Ni2TiIn (Fm-3m): theory against experiment

Formation energy
- lab: -114 kJ/mol, or -0.295 eV per atom (formation enthalpy, by high-temperature direct reaction calorimetry)
- lab: -114 kJ/mol, or -0.2954 eV/atom (formation enthalpy, 298 K, direct reaction calorimetry)
- calculated, BLYP: -0.286 eV/atom
- calculated, SOGGA: -0.399 eV/atom
- calculated, LAK: -0.277 eV/atom
- calculated, HSE06: -0.38 eV/atom
- calculated, LDA: -0.405 eV/atom
- calculated, r2SCAN: -0.369 eV/atom
- calculated, PBE0: -0.379 eV/atom
- calculated, MACE-MPA-0 (machine-learned potential): -0.339 eV/atom
- calculated, rVV10: -0.317 eV/atom
- calculated, PBEsol: -0.384 eV/atom
- calculated, PET-OMATPES (a learned potential that was trained on r2SCAN), at its own relaxed structure and not DFT's: -0.362 eV/atom
- calculated, PBE: -0.346 eV/atom
- calculated, BEEF-vdW, with its ensemble's spread: -0.329 eV/atom
- calculated, optB88-vdW: -0.353 eV/atom

Lattice constant a
- lab: 6.099 Å (Cu2MnAl type)
- lab: 6.098 Å (X-ray diffraction)
- calculated, r2SCAN+rVV10: 6.045 Å
- calculated, PBEsol: 6.036 Å
- calculated, HSE06: 6.064 Å
- calculated, r2SCAN: 6.067 Å
- calculated, r2SCAN0: 6.032 Å
- calculated, PBE: 6.127 Å
- calculated, LAK: 6.176 Å
- calculated, PBE0: 6.064 Å
- calculated, BLYP: 6.218 Å
- calculated, optB88-vdW: 6.112 Å
- calculated, rev-vdW-DF2: 6.084 Å
- calculated, vdW-DF3-opt2: 6.076 Å
- calculated, LDA: 5.97 Å
- calculated, r2SCAN+D4: 6.051 Å